With SCAN, we obtain for huntite-type YAB a C<sub>33</sub> of 279 GPa, a C<sub>44</sub> of 76.5 GPa and a C<sub>66</sub> of 104 GPa. When YAl3(BO3)4 (R32) is measured, the C33 is 270.9 GPa (295 K, ultrasonic pulse-echo) and the C44 is 74.9 GPa (295 K, ultrasonic pulse-echo). With SCAN, we obtain for alpha-BiB3O6 (C2) a C<sub>33</sub> of 133 GPa, a C<sub>44</sub> of 12.5 GPa and a C<sub>66</sub> of 74.0 GPa. With BLYP, we obtain for rock salt yttrium monosulfide a C<sub>33</sub> of 196 GPa, a C<sub>44</sub> of 21.5 GPa and a C<sub>66</sub> of 21.5 GPa. When it is measured, the C44 is 30 GPa. Calculations on rhombohedral perovskite lanthanum aluminate with revTPSS yield a C<sub>33</sub> of 394 GPa, a C<sub>44</sub> of 122 GPa and a C<sub>66</sub> of 103 GPa. As measured, LaAlO3 (R-3c) has a C33 of 411 GPa (Brillouin scattering and ultrasound), a C44 of 121 GPa (Brillouin scattering and ultrasound) and a C66 of 93 GPa (Brillouin scattering and ultrasound). Calculations on zinc oxide with vdW-DF3-opt2 yield a C<sub>33</sub> of 212 GPa, a C<sub>44</sub> of 36.0 GPa and a C<sub>66</sub> of 39.6 GPa. In experiments on it, the C33 is 211 GPa, the C44 is 42.47 GPa and the C66 is 44.3 GPa (hexagonal, class 6mm). With B3LYP, we obtain for B2 ruthenium aluminide (Pm-3m, cubic) a C<sub>33</sub> of 314 GPa, a C<sub>44</sub> of 102 GPa and a C<sub>66</sub> of 102 GPa. With optB88-vdW, we obtain for face-centered cubic lead a C<sub>33</sub> of 49.9 GPa, a C<sub>44</sub> of 17.7 GPa and a C<sub>66</sub> of 17.7 GPa. Experimentally, it has a C44 of 14.4 GPa (single crystal, 293 K, ultrasonic). With revTPSS, we obtain for chalcopyrite CuGaSe2 (I-42d) a C<sub>33</sub> of 89.8 GPa, a C<sub>44</sub> of 38.4 GPa and a C<sub>66</sub> of 39.3 GPa. Calculations on NaCl-type samarium monotelluride (4f electrons in the valence) with revPBE yield a C<sub>33</sub> of 84.3 GPa, a C<sub>44</sub> of 14.9 GPa and a C<sub>66</sub> of 14.9 GPa. With PBE+D3, we obtain for PrFe<sub>4</sub>P<sub>12</sub> (Im-3, cubic) a C<sub>33</sub> of 352 GPa, a C<sub>44</sub> of 120 GPa and a C<sub>66</sub> of 120 GPa. With AM05, we obtain for fluorite-type strontium chloride (Fm-3m, cubic) a C<sub>33</sub> of 68.5 GPa, a C<sub>44</sub> of 9.5 GPa and a C<sub>66</sub> of 9.5 GPa. In experiments on SrCl2 (Fm-3m), the C44 is 9.72 GPa. Calculations on Bi12GeO20 (I23) with optB88-vdW yield a C<sub>33</sub> of 122 GPa, a C<sub>44</sub> of 25.9 GPa and a C<sub>66</sub> of 25.9 GPa. Experiment gives it a C44 of 24.9 GPa (cubic, single crystal, 298 K).